{"compound": "ordered CdSe0.25Te0.75", "space_group": "Pc", "system": "neutral vacant Te site (Va_Te) (site 2 of 3), 32-atom host supercell", "method": "OFR2", "computed widest gap near the Fermi level [eV]": 0.955, "computed gap between filled and empty levels [eV]": 0.955}
{"compound": "CsH", "space_group": "P-6m2", "method": "DSH", "computed widest gap near the Fermi level [eV]": 5.053, "computed gap between filled and empty levels [eV]": 5.053, "experiment": "CsH (Fm-3m): band gap 4.4 eV (at zero pressure)"}
{"compound": "CrSbSe3", "space_group": "Pnma", "system": "Zn on the Cr site (Zn_Cr), 1/8 substitution", "method": "HSE06", "computed widest gap near the Fermi level [eV]": 1.159, "computed gap between filled and empty levels [eV]": 0.000, "net spin moment of the cell [μB]": 20, "largest spin moment on one atom [μB]": 3.219, "experiment": "undoped CrSbSe3 (Pnma): band gap 0.7 eV (polycrystal, resistivity against temperature)"}
{"compound": "CsPbIrH6", "space_group": "P3m1", "method": "r2SCAN0", "computed widest gap near the Fermi level [eV]": 3.954, "computed gap between filled and empty levels [eV]": 3.954}
{"compound": "ScInAlN3", "space_group": "P2/m", "system": "neutral vacant In site (Va_In) (site 2 of 2), 48-atom host supercell", "method": "DD-RSH-CAM", "remark": "doubtful: the moment doesn't fit the electron count, so bands are partly filled on this k-mesh", "computed widest gap near the Fermi level [eV]": 1.826, "computed gap between filled and empty levels [eV]": 0.000, "net spin moment of the cell [μB]": 1.5, "largest spin moment on one atom [μB]": 0.259}
{"compound": "Mg2Zn2S3Te", "space_group": "P3m1", "method": "PBE0", "computed widest gap near the Fermi level [eV]": 1.794, "computed gap between filled and empty levels [eV]": 1.794}
{"compound": "wadsleyite (Mg2SiO4)", "space_group": "Imma", "system": "Sn on the Mg site (Sn_Mg) (site 2 of 3), 1/16 substitution", "method": "DD-r2SCANH", "computed widest gap near the Fermi level [eV]": 5.542, "computed gap between filled and empty levels [eV]": 5.542, "experiment": "undoped Mg2SiO4 (forsterite, Pnma): band gap 8.4 eV (single crystal)"}
{"compound": "NiC2N2S2", "space_group": "C2/m", "system": "neutral N on the S site (N_S), 42-atom host supercell", "method": "HSE06", "computed widest gap near the Fermi level [eV]": 1.596, "computed gap between filled and empty levels [eV]": 1.102, "net spin moment of the cell [μB]": 11, "largest spin moment on one atom [μB]": 1.616, "experiment": "undoped NiC2N2S2 (C2/m): band gap 2.5 eV (powder, diffuse reflectance)"}